Calculated properties

When orthorhombic CuInSiO4 (I212121) is calculated with LAK, the theoretical band gap Eg is 0.00 eV. When trigonal CoNiAs2 (P-3m1) is calculated with vdW-DF2, the theoretical band gap Eg is 0.00 eV. We ran LDA on trigonal SrMn2As2 (P-3m1) ((0001) in-plane biaxial strain of -2%) (remark: not the ground state) and found that its theoretical band gap Eg is 0.00 eV. We ran GGA-PBE on trigonal TaMo5N6 (P3m1) and found that its theoretical band gap Eg is 0.00 eV. We ran GGA-PBEsol on monoclinic YGaAl2O6 (Pm) and found that its theoretical band gap Eg is 2.11 eV. In experiments on Ba2ScTaO6 (Fm-3m), the band gap is 4.66 eV (powder, diffuse reflectance). When tetragonal Ba2ScTaO6 (P4/mmm) is calculated with HSE, the theoretical band gap Eg is 2.41 eV. When CdZnSeTe (Pmm2) is calculated with HSE, the theoretical band gap Eg is 1.28 eV. When trigonal AlGaN2 (P3m1) (under an applied pressure of 3 GPa) is calculated with AM05, the theoretical band gap Eg is 2.81 eV.